DFT (PBEsol) gives tetragonal Al2FeMn (P4/mmm) (biaxial ε_∥ = +1%, (100) plane) an average volume per atom of 12.2 Å³ per atom.
r2SCAN meta-GGA predicts that orthorhombic Ba2Bi3 (Immm) (biaxial ε_∥ = -1%, (001) plane) has an average volume per atom of 38.8 Å³ per atom. Experimentally, unstrained Ba2Bi3 (Immm) has a volume of 38.43 Å³/atom (293 K, diffraction).
HSE06 hybrid DFT predicts that chalcopyrite N2SnZn (P = 5 GPa) has an average volume per atom of 13.1 Å³ per atom.
HSE06 hybrid DFT predicts that monoclinic Mo3NbV2 (C2/m) has an average volume per atom of 14.9 Å³ per atom.
DFT (PBEsol) gives tetragonal Ag3La4Zn (P4/mmm) (P = 8 GPa) an average volume per atom of 23.3 Å³ per atom.
rev-vdW-DF2 predicts that trigonal InSbSn (P3m1) (uniaxially strained by -0.75% along [0001]) has an average volume per atom of 29.8 Å³ per atom.
PET-OMat-S (machine-learned potential) predicts that tetragonal Mo5Nb2Ta4W (I4/mmm) has an average volume per atom of 16.9 Å³ per atom.
rev-vdW-DF2 predicts that monoclinic O8PtSSe (Cm) (biaxial ε_∥ = +0.8%, (010) plane) has an average volume per atom of 14.0 Å³ per atom.
r2SCAN+SOC gives trigonal HfN6WZr4 (P3m1) an average volume per atom of 11.6 Å³ per atom.
HSE06 hybrid DFT predicts that tetragonal As2Ge2NbTi (P4mm) has an average volume per atom of 16.5 Å³ per atom.
r2SCAN meta-GGA gives tetragonal AuHf2Nb (P4/mmm) an average volume per atom of 19.5 Å³ per atom.
GFN1-xTB (tight binding) gives tetragonal Al2In3P5 (I-4m2) an average volume per atom of 24.4 Å³ per atom.
HSE06 hybrid DFT predicts that rhombohedral BaBi2Hf (R-3m) (biaxial ε_∥ = -1%, (0001) plane) has an average volume per atom of 33.7 Å³ per atom.
mBEEF gives rhombohedral GaHf2Mn3 (R-3m) (biaxial ε_∥ = -0.5%, (0001) plane) an average volume per atom of 13.9 Å³ per atom.
DFT (PBEsol) predicts that tetragonal Pd2PtTi (P4/mmm) has an average volume per atom of 14.6 Å³ per atom.
rVV10 gives trigonal Hf2S3Se3Ti (P3m1) an average volume per atom of 23.2 Å³ per atom.